First-principles data

Compound	Symmetry	Case	Theory	Remark	Result	lab value
Pb7Bi4Se13	C2/m	-	r²SCAN	-	volume 29.9 Å³ per atom	volume 28.80 Å³/atom (300 K, diffraction)
L12 PdAu3	Pm-3m	-	PBE0	-	formation energy -0.10 eV per atom	PdAu3 (alloy, Fm-3m): formation enthalpy -0.082 eV/atom (298 K, direct reaction calorimetry)
chalcopyrite CuGaS2	#122	-	revPBE+D3	-	formation energy -0.57 eV per atom	-
ilmenite-type MgSiO3	-	-	r2SCAN+D3	-	lattice constant a 4.717 Å; lattice constant c 13.500 Å	a = 4.735, c = 13.576 Å (akimotoite (ilmenite type), 298 K, after decompression from high-pressure run)
rock-salt BaSe	-	-	HSE	-	highest phonon at Γ with LO-TO splitting 171 cm⁻¹; LO phonon at Γ 171 cm⁻¹	zone-centre LO phonon 156 cm⁻¹
spinel ZnCr2S4	Fd-3m	-	HSE06+D3	D3 may have made this false	theoretical band gap 1.65 eV	-
stibnite Sb2S3	Pnma	-	optB86b-vdW	-	elastic constant C33 54.8 GPa; elastic constant C44 31.2 GPa; elastic constant C66 8.1 GPa	-
BiSeI	#62	-	HSE06+D3	-	lattice constant a 8.511 Å; lattice constant b 4.161 Å; lattice constant c 10.336 Å	a = 8.697, b = 4.221, c = 10.574 Å (293 K, diffraction, on the paper's own axes)
indium sulfide In6S7	#11	-	vdW-DF3-opt2	-	theoretical least direct gap 0.10 eV	band gap 0.93 eV (optical band-edge spectroscopy)
chalcostibite CuSbS2	#62	-	LDA	the highest of several in any direction	LO phonon at Γ 354 cm⁻¹	-
AlVTe2O8	P21/c	on the r2SCAN+rVV10 structure	r2SCANh	-	theoretical band gap 3.71 eV	band gap 2.9 eV (UV-vis diffuse reflectance)
auricupride (Cu3Au)	-	-	MS2	-	formation energy -0.05 eV per atom	formation enthalpy -28.45 kJ/mol, or -0.07372 eV/atom (quoted from Orr)
spinel ZnCo2O4	-	-	vdW-DF3-opt2	-	volume 9.5 Å³ per atom	-
Hf2InC MAX phase	-	-	HSE06+D3	-	Debye temperature 397 K	Debye temperature 330 K (211 MAX phase, calorimetric)
Ni2SiO4	Fd-3m	-	LDA	-	spin moment of Ni 1.48 μB	Ni2SiO4 (Pnma): ordered moment 2.03 μB (for Ni, 2 K, neutron powder diffraction)
Heusler Ru2MnGa	-	-	OFR2	in its own antiferromagnetic order	net magnetic moment 0.00 μB per atom	-